PET-OMAD-S (machine-learned potential) gives ordered NaI$_{0.75}$Cl$_{0.25}$ [Pm$\bar{3}$m, #221] a formation energy of -1.45 eV/atom.
SevenNet-l3i5 (machine-learned potential) predicts that Sn$_{2}$ZnO$_{3}$ [P$\bar{3}$m1, #164] has a formation energy of -0.91 eV/atom.
rSCAN predicts that LaPd$_{2}$Pb [P4/mmm, #123] (remark: doubtful: it includes the strain energy of another functional's geometry) has a formation energy of -0.59 eV/atom.
PBEsol predicts that zinc-blende BP [F$\bar{4}$3m, #216] has a formation energy of -0.44 eV/atom. In the lab, it shows a formation enthalpy of -29 kcal/mol (cubic, 295 K, from violet phosphorus).
MACE-MPA-0 (machine-learned potential) gives TiAg3 [P4/mmm] a formation energy of 0.03 eV/atom.
PBEsol predicts that ordered La$_{3}$Al$_{0.5}$In$_{0.5}$N [Fm$\bar{3}$m, #225] has a formation energy of -0.88 eV/atom.
PET-OMAD-S (machine-learned potential) predicts that K3AgBr4 [Pm-3m] has a formation energy of -1.40 eV/atom.
r2SCAN predicts that CsCl-type LaZn [Pm-3m] has a formation energy of -0.33 eV/atom. Experimentally, it has a formation enthalpy of -60 kJ/mol (give or take 0.053, at 298 K, by solution calorimetry in tin).
PBE gives chalcopyrite AgInS$_{2}$ a formation energy of -0.44 eV/atom.
PBEsol gives TaWTi$_{2}$ [Fm$\bar{3}$m, #225] a formation energy of 0.09 eV/atom.
WC predicts that NbWAlC [P6$_{3}$mc, #186] has a formation energy of -0.34 eV/atom.
optB88-vdW predicts that Ba2SrAl3Si3H3 [R3] (remark: doubtful: it includes the strain energy of another functional's geometry) has a formation energy of -0.54 eV/atom.
PET-OMAD-S (machine-learned potential) predicts that ordered Zr$_{0.5}$Hf$_{0.5}$NbN$_{2}$ [P$\bar{6}$m2, #187] has a formation energy of -1.63 eV/atom.
r2SCAN+SOC predicts that NbRh [P6$_{3}$/mmc, #194] has a formation energy of -0.12 eV/atom.
SevenNet-l3i5 (machine-learned potential) predicts that TaMoCN [P3m1] has a formation energy of -0.27 eV/atom.
PBEsol predicts that AgAuSn [I4/mmm] has a formation energy of -0.13 eV/atom.
PBEsol gives C15 ZrMo$_{2}$ [Fd$\bar{3}$m, #227] a formation energy of -0.13 eV/atom. When it is measured, the formation enthalpy is -17.4 kJ/mol (powder, high-temperature direct synthesis calorimetry).
PBEsol predicts that NbZrN$_{2}$ [P$\bar{6}$m2, #187] has a formation energy of -1.58 eV/atom.
PET-OMAD-S (machine-learned potential) gives Ga3P2Sb [I-4m2] a formation energy of -0.26 eV/atom.
PBEsol gives Pb2MgS3 [P-3m1] a formation energy of -0.81 eV/atom.
SevenNet-0+D3(BJ) (machine-learned potential) gives CdCS$_{3}$ [R$\bar{3}$c, #167] a formation energy of -0.10 eV/atom.
PBEsol gives CsInSe$_{2}$ [I4/mcm, #140] a formation energy of -0.90 eV/atom.
LAK gives A15 V3Si [Pm-3n] (remark: doubtful: it includes the strain energy of another functional's geometry) a formation energy of -0.44 eV/atom. In experiments on it, the formation enthalpy is -37 kcal/mol (A15, 298 K).
vdW-DF2 predicts that Ba2NH [R-3m] has a formation energy of -0.92 eV/atom.